First-principles data

Task: estimate the G0W0 from HSE06 result for In2Na2GeSe6 (space group Cc) (cell and ions relaxed in r2SCAN+rVV10).
Answer: calculated bandgap 3.2 eV
As measured, In2Na2GeSe6 (Cc) has a band gap of 2.47 eV (monoclinic).

Q: What does rev-vdW-DF2 give for PbBrF (space group P4/nmm)?
A: The incompressibility is 45 GPa.

Q: What does r²SCAN with independent particles and HSE06's gap, where absorption reaches 1 per μm give for cubic perovskite barium lithium fluoride (r2SCAN-optimized structure)?
A: The calculated optical band gap is 9.60 eV.
As measured, it has a band gap of 9.8 eV.

Q: What does HSE give for thio-LISICON Li4GeS4?
A: The cell parameter a is 14.034 angstrom, the lattice parameter b is 7.738 angstrom and the unit-cell edge length c is 6.171 angstrom.
Measurements on Li4GeS4 (Pnma) find a = 14.034, b = 7.755, c = 6.15 Å (diffraction, on the paper's own axes).